When Ti3VO8 (Cm) is calculated with r2SCAN, the highest spin magnetic moment among all atomic sites is 0.733 Bohr magnetons.
We ran PW91 on H4FeMnO4 (P2/m) (remark: not the ground state) and found that its highest spin magnetic moment among all atomic sites is 4.429 Bohr magnetons.
We ran PBE on a (110) film of Cu (about 10 Å thick, with Ni for the outermost Cu) and found that its highest spin magnetic moment among all atomic sites is 0.363 Bohr magnetons.
We ran PBE on a (111) film of Ta (about 10 Å thick, with Fe for the outermost Ta) (remark: doubtful) and found that its highest spin magnetic moment among all atomic sites is 1.665 Bohr magnetons.
When Cs$_{2}$CoNiCl$_{6}$ (#164) is calculated with HSE06, the highest spin magnetic moment among all atomic sites is 2.676 Bohr magnetons.
We ran r2SCAN on H12CrN4Cl2I (C2/m) and found that its highest spin magnetic moment among all atomic sites is 2.931 Bohr magnetons.
When a 2D form of NiSnBr$_{6}$ (#146) (1 monolayer) is calculated with PBEsol, the highest spin magnetic moment among all atomic sites is 1.341 Bohr magnetons.
When a neutral Ge vacancy (site 1 of 3) in Ge3Si3N8 (Pm) (28-atom cell) is calculated with PBE (remark: doubtful), the highest spin magnetic moment among all atomic sites is 0.316 Bohr magnetons.
We ran r2SCAN on cesium hexachlororhenate (Cs$_{2}$ReCl$_{6}$) (#225) and found that its highest spin magnetic moment among all atomic sites is 2.485 Bohr magnetons.
We ran PBE+D4+U on a neutral Zn vacancy in ZnSiN2 (R3m) (28-atom cell) and found that its highest spin magnetic moment among all atomic sites is 0.330 Bohr magnetons.
When CrReO4 (P-43m) is calculated with r2SCAN (remark: doubtful: differences from other cells or methods may come from unequal k-meshes, smearings or other settings), the highest spin magnetic moment among all atomic sites is 3.236 Bohr magnetons. Experimentally, CrReO4 (C2/m) has an ordered moment of 1.91 μB (for Cr, 2 K, neutron powder diffraction).
We ran r2SCAN on neutral Mg$_{\mathrm{Al}}$ (4-fold site) in magnesium aluminate (MgAl$_{2}$O$_{4}$) (#74) (periodic cell with 28 atoms) and found that its highest spin magnetic moment among all atomic sites is 0.189 Bohr magnetons.
We ran revPBE+D3(BJ) on neutral V$_{\mathrm{P}}$ (site 3 of 5) in In$_{3}$Al$_{2}$P$_{5}$ (#8) (periodic cell with 30 atoms) and found that its highest spin magnetic moment among all atomic sites is 0.287 Bohr magnetons.
We ran PBEsol on CFTS (Cu$_{2}$FeSnS$_{4}$) (#42) and found that its highest spin magnetic moment among all atomic sites is 2.830 Bohr magnetons.
We ran HSEsol on a 2D form of HfVS$_{4}$ and found that its highest spin magnetic moment among all atomic sites is 1.110 Bohr magnetons.
When Ir$_{\mathrm{Ta}}$ in magnesium tantalate (MgTa$_{2}$O$_{6}$) (#136) (1 in every 8 substituted) is calculated with PBEsol (remark: doubtful), the highest spin magnetic moment among all atomic sites is 1.053 Bohr magnetons.